First-principles data

[r2SCAN] B4 ZnO: lattice thermal conductivity along a at 300 K by the Boltzmann equation in r2SCAN = 46.37 W/(m K), lattice thermal conductivity along b at 300 K by the Boltzmann equation in r2SCAN = 46.37 W/(m K), lattice thermal conductivity along c at 300 K by the Boltzmann equation in r2SCAN = 52.98 W/(m K), free path beyond which half of the heat is carried at 300 K by the Boltzmann equation in r2SCAN = 120.8 nm, mean lattice thermal conductivity with one isotope of each element at 300 K by the Boltzmann equation in r2SCAN = 53.81 W/(m K), share of the heat-carrying phonons' scattering that is by four-phonon collisions at 300 K by the Boltzmann equation in r2SCAN = 14.5 %; vs measured: thermal conductivity = 60 W/(m K) (wurtzite, in the basal plane), thermal conductivity = 54 W/(m K) (single crystal, along c, 300 K)
[r²SCAN+U] Sr6Ni5O15 (R32): volume = 12.4 Å³/atom
[r²SCAN+rVV10] Sr2PaP3 (C2/m, #12) (remark: without LO-TO splitting): top optical phonon = 313 cm-1
[HSE06] NbIrSi (F-43m, #216): volume = 17.1 Å³/atom; vs measured: NbIrSi (Pnma): volume = 14.76 Å³/atom (diffraction)
[r2SCAN] LiAuGe2Cl6 (Pa-3, #205): energy of formation = -1.08 eV/atom
[r2SCAN] Na3LiMg4Al2(PO4)6 (C2): density = 3.39 g/cm³, energy above competing phases = 49 meV/atom, cohesive energy = 5.40 eV/atom
[r²SCAN+U] AgPb2Zn2GaW2O12 (Ibca, #73): shear modulus = 49 GPa, Young's modulus = 129 GPa
[r2SCAN] Na2LiTaNb2O6 (P3m1), temperature: 300: lattice thermal conductivity in its best direction at 300 K by the Boltzmann equation in r2SCAN = 32.39 W/(m K), mean lattice thermal conductivity with one isotope of each element at 300 K by the Boltzmann equation in r2SCAN = 22.68 W/(m K), share of the heat-carrying phonons' scattering that is by four-phonon collisions at 300 K by the Boltzmann equation in r2SCAN = 8.1 %, free path beyond which half of the heat is carried at 300 K by the Boltzmann equation in r2SCAN = 43.8 nm, lattice thermal conductivity along a at 300 K by the Boltzmann equation in r2SCAN = 32.39 W/(m K), lattice thermal conductivity along b at 300 K by the Boltzmann equation in r2SCAN = 32.39 W/(m K)
[r²SCAN+rVV10] InSb3Te6 (P21/m, #11): volume = 34.1 Å³/atom
[PBEsol] Zr2MoN2 (I4/mmm, #139): theoretical band gap = 0.00 eV
[PBEsol] Zr3PtAl2N (Fd-3m, #227): net moment = 0.00 μB/atom
[LDA] Ti2V2W3Zn (P4/mmm, #123): shear modulus = 58 GPa, Young's modulus = 158 GPa
[HSE06, with r²SCAN's spin-orbit correction] ZnSnSe3 (C2221, #20), wavelength: 470, thickness: 400, diameter: 20, bias: 0.8, gap: HSE06, bands: semilocal: theoretical band gap in the photodiode = 1.72 eV
[r2SCAN] GeOs2SiS4 (P1, #1): volume = 17.4 Å³/atom
[r2SCAN] CoBe2 (P-62m, #189): density = 4.81 g/cm³, energy above competing phases = 182 meV/atom, cohesive energy = 4.15 eV/atom, states at Fermi level = 0.29 per eV per atom
[HSE06] cubic Zr3N4: complexity factor of the electrons in HSE06 = 1.9, electron mass in HSE06, in the lightest direction = 0.41 mₑ, electron mass in HSE06, in the heaviest direction = 0.41 mₑ, least vertical distance from the electrons' band to the next, near its edge, in HSE06 = 0.00 eV, assured complexity factor of the electrons in HSE06 = 1.9, assured density-of-states mass of the electrons in HSE06 = 0.64 mₑ
[r²SCAN, from the Fermi surface] RbHf2Zr4As3Te6 (C2/m, #12): mean plasma frequency = 3.03 eV
[G0W0 with spin-orbit coupling] ScBeAsS (P3m1): theoretical band gap = 1.32 eV
[ensemble Monte Carlo (on r²SCAN's valleys corrected by HSE06)] CdGeP2 chalcopyrite, bands: hse06, direction: fastest, kelvin: 600, field: 100, length: 50: maximum drift velocity of electrons at 600 K = 0.73 10⁷ cm/s, field at which electrons reach 90% of their maximum velocity at 600 K = 6.8 kV/cm, field at the electrons' peak velocity at 600 K = 10 kV/cm, fall of the electrons' velocity between the field of its maximum and twice that field at 600 K = 23 %, drift velocity of electrons at 100 kV/cm and 600 K = 0.38 10⁷ cm/s, mean energy of electrons at 100 kV/cm and 600 K = 0.420 eV
[PBEsol, with HSE06's band energies] chalcopyrite CuBS2, carriers: both: momentum relaxation time of holes = 200 fs, size of the Seebeck coefficient with 10¹⁸ holes per cm³, by that model = 420 μV/K, acoustic phonons' share of the holes' resistance, to the nearest 5% = 10 %, holes' density-of-states mass on HSE06's bands = 0.76 mₑ, ambipolar mobility = 582 cm²/(V s)
[AMSET without the carriers' screening of phonons (r²SCAN's bands fitted to HSE06's, with spin-orbit coupling)] Cu2AuVSe4 (P31, #144), temperature: 600, bands: hse06, carriers: holes, doping: 19: mobility of holes at 600 K by AMSET = 67 cm²/(V s), mobility of holes at 600 K by AMSET along the second-best axis = 69 cm²/(V s), share of polar phonons in the pure crystal's scattering of holes at 600 K = 90 %, rate at which polar phonons scatter holes in the pure crystal at 600 K = 30.5 per ps, mobility with 10¹⁹ holes per cm³ at 600 K by AMSET = 40 cm²/(V s), conductivity with 10¹⁹ holes per cm³ at 600 K by AMSET = 64 S/cm
[r2SCAN] ScAl4C4 (P-3m1, #164): volume = 11.7 Å³/atom
[r2SCAN] HfZr2Ta2O11 (Pnna, #52): bulk modulus = 150 GPa
[r2SCAN] HBO2 (P1): density = 2.61 g/cm³, energy above competing phases = 52 meV/atom, cohesive energy = 5.51 eV/atom; vs measured: HBO2 (cubic, P-43n): density = 2.487 g/cm³ (single crystal)